When ordered Cs0.25K0.75 (Fm-3m) is calculated with SevenNet-l3i5 (machine-learned potential), the volume is 94 Å³/atom.

We ran MACE-MPA-0 (machine-learned potential) on Fe2Pt3Co3 (R3m) and found that its volume is 13 Å³/atom.

When L12 PdCu3 (Pm-3m) is calculated with MS2, the volume is 12 Å³/atom. Measurements on it find a volume of 12.56 Å³/atom (diffraction).

When Cd6SSe3Te2 (P3m1) is calculated with DFT (PBEsol), the volume is 30 Å³/atom.

When 4H-Si (P63/mmc) is calculated with DFT (PBEsol), the volume is 20 Å³/atom. As measured, Si (Fd-3m) has a volume of 20.02 Å³/atom (diffraction).

We ran optB88-vdW on PbSnSTe (P4/mmm) (at 2 GPa) and found that its volume is 30 Å³/atom.

When CdHgZn3Te5 (Cc) is calculated with Stillinger-Weber (force field), the volume is 30 Å³/atom.

We ran DFT-LDA on B2NP (P-6m2) and found that its volume is 12 Å³/atom.

We ran SevenNet-l3i5 (machine-learned potential) on AuMg3 (P6_3/mmc) ((0001)-plane biaxial strain: +1.6%) and found that its volume is 21 Å³/atom. As measured, unstrained AuMg3 (P63/mmc) has a volume of 19.72 Å³/atom (diffraction).

When Ga3NPAs (P3m1) is calculated with PET-OMat-S (machine-learned potential), the volume is 19 Å³/atom.

We ran MACE-MPA-0 (machine-learned potential) on AlTiBi2O6 (R3) and found that its volume is 12 Å³/atom.

We ran SevenNet-l3i5 (machine-learned potential) on ordered NiAs0.5Sb0.5 (P-6m2) (at 2 GPa) and found that its volume is 16 Å³/atom.